Computed values

Formula  Space group  System  experiment  Method  Remark  Result
lanthanum scandate  No. 156  -  LaScO3 (Pnma): volume 13.31 Å³/atom (diffraction)  SevenNet-0+D3(BJ) (machine-learned potential)  -  volume per atom 13.8 Å³/atom
Nb3VPt4O13  No. 160  -  -  PBE+U  -  net magnetization 0.05 μ_B/atom
bismuth monotelluride  No. 166  -  BiTe (P-3m1): volume 33.94 Å³/atom (diffraction)  GFN1-xTB (tight binding)  doubtful: it relaxed to a cell whose proportions differ from the given one's by over 8%  volume per atom 28.9 Å³/atom
AlGa3P4  No. 38  -  -  rSCAN  -  volume per atom 20.5 Å³/atom
MoWO6  No. 123  P4/mmm configuration, 67% heteroatomic pairs  -  PET-MAD-S 1.6 (machine-learned potential)  -  relative energy vs. Fm-3m ordering -2.238 meV per atom
NiCoMn2  No. 47  -  -  PBEsol  -  volume per atom 10.6 Å³/atom
HfMoWTiO8  Pmmm  +2% biaxial strain in the (100) plane  -  PBE  -  net magnetization 0.18 μ_B/atom
scandium tantalate  No. 115  with the lattice vectors of YTaO4  -  PBEsol  -  computed direct band gap 2.759 eV